DFT results

[PBE] wurtzite InN (P63mc): lattice constant a = 3.573 Å, c = 5.777 Å, theoretical density = 6.699 g/cc, mean nearest-neighbor separation = 2.179 Å, shortest N nearest-neighbour distance = 2.179 Å, maximum distance from N to its first-shell neighbors = 2.187 Å [measured: a = 3.545, c = 5.703 Å (wurtzite, 298 K), density 6.88 g/cm³]
[PBE+D3(BJ)] MoSeTe (No. 186), under biaxial strain of +1% in the (0001) plane: strain energy per atom = 2.335 meV/atom, half-trace of the in-plane stress tensor (compression negative) = 1.798 GPa
[PBE+D3] Sb2Se3 (Pnma), +3% uniaxial strain along [010], other dimensions held: strain energy per atom = 5.595 meV/atom, uniaxial stress (tension positive) = 2.053 GPa
[PET-OMAD-S (machine-learned potential)] Ca2ZnO2Cl2 (No. 139), at 10 gigapascals: min. optical phonon freq. at Γ (imag. as negative) = 121.0 cm-1
[PET-OMAD-S (machine-learned potential)] GeSn5N8 (No. 216): formation energy = 0.06 eV/atom
[HSE06] cubic GeSe: calculated E_gap = 0.16 eV [measured: GeSe (Pnma): band gap 1.0 eV (single crystal, optical absorption)]
[r2SCAN+D3(BJ)] W4SSe7 (No. 156): theoretical density = 9.045 g/cc, mean nearest-neighbor separation = 2.510 Å, lattice constant a = 3.282 Å, c = 25.98 Å, average of the 6 shortest interatomic distances from the W site = 2.515 Å
[PBE] Ga3P2As (No. 20): mean atomic volume = 21.8 Å^3/atom